Simulation summary

Formula & Space group & System & experiment & Theory & Remark & Result \\
\hline
6H-ZnS & - & Ag dopant on a Zn site (Ag$_{\mathrm{Zn}}$) (site 2 of 3), 1/18 substitution & undoped ZnS (6H, P63mc): band gap = 3.84 eV & HSE06+D3(BJ) & - & computed largest energy gap near the Fermi level 2.960 eV; computed occupied-unoccupied gap 0.000 eV \\
In$_3$AsSb$_2$(100) surface & I-4m2 & 6.8 Å thick film & - & LDA & - & ionization potential 4.81 eV \\
cubic AlP & - & neutral P vacancy (V$_{\mathrm{P}}$), supercell of 54 atoms & - & GGA-PBEsol & doubtful & net spin magnetic moment per cell 0.926 μB \\
Cs2LiSbI4Br2 & Pm & - & - & GGA-PBE & - & density 3.924 g/cm³; average nearest-neighbor distance 2.943 angstrom; cell parameter a 5.648 angstrom; lattice parameter b 12.86 angstrom; unit-cell edge length c 6.188 angstrom; β (conventional cell) 91.02 ° \\
InGaSSe & R3m & sheet, 3 layers & - & PBE+D3(BJ) & doubtful & ionization potential 5.73 eV \\
KNaLa2Sn4O12 & Pmm2 & - & - & SevenNet-l3i5 (machine-learned potential) & - & formation energy -2.12 eV/atom \\
As$_{31}$Te & R3m & - & - & GGA-PBE & - & computed occupied-unoccupied gap 0.000 eV \\
Hf2TiCN2 & Imm2 & (010) surface, 6.8 Å film & - & GGA-PBE & - & surface energy per unit area 1.45 J/m2 \\
FePdNi & Imm2 & - & - & GGA-PBEsol & - & net magnetic moment μ 1.23 μ_B/atom \\
AlB$_2$N$_2$P & Imm2 & - & - & GGA-PBEsol & - & N(E) within ~0.4 eV of E$_F$ 0.181 states/eV per atom \\
ordered MgS$_{0.5}$Se$_{0.5}$ & R-3m & neutral Se on the S site (Se$_{\mathrm{S}}$), supercell of 28 atoms & - & r²SCAN & - & computed largest energy gap near the Fermi level 2.587 eV; computed occupied-unoccupied gap 2.587 eV \\
BAs & P-6m2 & 2D sheet, N = 3 layers & - & HSE06@PBE & - & ionization potential 5.05 eV \\
ordered Cd$_{0.5}$Hg$_{0.5}$S & - & slab model of the (11-20) surface, thickness ~8 Å, Te replacing the outermost S atoms & - & HSE & - & EA 3.70 eV \\
Ta$_2$NbC$_3$(010) surface & Immm & 6.7 Å thick film & - & LDA & - & workfunction 3.73 eV \\
BiGaTa$_2$Se$_8$ & P2 & 2D sheet, 1-layer slab & - & PBE+D3(BJ) & - & cleavage energy 0.42 J/m2 \\
Al2GaInO6 & Cm & - & - & r²SCAN+D4 & - & hole effective mass (harmonic mean over directions) 1.157 mₑ \\
galaxite (MnAl$_2$O$_4$) & - & Fe dopant on a Mn site (Fe$_{\mathrm{Mn}}$), 1/8 substitution & - & r²SCAN & - & substitution energy E$_{sub}$ 1.76 eV \\
Li$_2$Mg(100) surface & Cmcm & 9.8 Å thick film & - & GGA-PBE & - & average nearest-neighbor distance 2.859 angstrom; height difference between the highest and lowest nuclei in the film 7.354 angstrom; minimum interatomic distance 2.792 angstrom \\
ordered In$_{0.5}$Al$_{0.5}$N & R3m & Zn dopant on an In site (Zn$_{\mathrm{In}}$), 1/7 substitution & In0.5Al0.5N (alloy, wurtzite, P63mc): optical gap = 2.56 eV (film, sputtered on sapphire, degenerate n-type 10^20-10^21 cm-3, Burstein-Moss shifted) & HSE06+D3(BJ) & - & computed largest energy gap near the Fermi level 1.913 eV; computed occupied-unoccupied gap 0.000 eV \\
Nb4SeSTe6 & - & 2D form & - & LDA & - & computed band-gap energy 0.00 eV \\
Sc$_4$Y$_3$N$_7$ & C2/m & - & - & HSE & - & computed largest energy gap near the Fermi level 1.009 eV; computed occupied-unoccupied gap 1.009 eV \\
Ga$_2$AlP$_3$ & Imm2 & neutral P on the Al site (P$_{\mathrm{Al}}$), 30 atoms per supercell, pure elements as reference & - & PET-OMAD-S (machine-learned potential) & - & formation energy E$_f$ 2.39 eV \\
chalcopyrite CdGeAs$_2$ & - & Ga dopant on a Ge site (Ga$_{\mathrm{Ge}}$), 1/8 substitution & - & r²SCAN+rVV10 & doubtful: it includes the strain energy of another functional's geometry & substitution energy E$_{sub}$ -0.09 eV \\
Ba & Im-3m & - & longitudinal speed of sound = 2.16 km/s, transverse speed of sound = 1160 m/s (295 K), Debye temperature = 110 K (compiled low-temperature limit) & PET-OMAD-S (machine-learned potential) & - & longitudinal sound velocity v$_l$ (polycrystalline) 1.909 km/s; polycrystalline transverse sound velocity 1.170 km/s; Debye temperature from elastic wave velocities 99.15 K \\